Calculated properties

When O incorporated on the N sublattice in hexagonal TaNbN₂ (P6̄, hexagonal) (1 out of 18) is calculated with PBE (remark: doubtful: it includes the strain energy of another functional's geometry), the substitutional energy is -0.75 eV.
Experiment gives H2NiO2 (P-3m1) a volume of 7.80 Å³/atom (293 K, diffraction). When H2NiO2 (P-3m1) is calculated with rev-vdW-DF2, the atomic volume is 7.6 Å3/atom.
We ran rev-vdW-DF2 on a 2D slab of orthorhombic boron nitride (Fmm2, orthorhombic) (3-layer) and found that its valence band maximum below the vacuum level is 5.88 eV.
We ran LDA on the orthorhombic AuGa (100) surface (Pnma, orthorhombic) (film thickness 6.2 Å) (remark: doubtful: it includes the strain energy of another functional's geometry) and found that its γ_surf is 1.11 J/m².
Experiment gives Li2O (Fm-3m) a volume of 8.19 Å³/atom (diffraction). When Li2O (Fm-3m) is calculated with MACE-MPA-0 (machine-learned potential), the atomic volume is 8.4 Å3/atom.
We ran PBEsol on the orthorhombic zinc orthosilicate (010) surface (Pbam, orthorhombic) (film thickness 4.7 Å) and found that its CBM depth below vacuum is 3.42 eV.
When the orthorhombic GeSiO₄ (110) surface (C222₁, orthorhombic) (film thickness 10.0 Å) is calculated with MACE-MPA-0 (machine-learned potential), the γ_surf is 1.06 J/m².
When orthorhombic YScInN₃ (Imm2, orthorhombic) is calculated with PET-OMat-S (machine-learned potential), the polycrystalline shear modulus in the Voigt-Reuss-Hill approximation is 93.79 GPa, the isotropic Young's modulus in the Voigt–Reuss–Hill (VRH) scheme is 235.7 GPa, the Voigt-Reuss-Hill Poisson ratio ν_VRH is 0.256, the aggregate compressional wave velocity V_P is 6.835 km s⁻¹, the polycrystalline shear wave velocity is 3.913 km s⁻¹ and the θ_D from elastic constants is 548.6 K.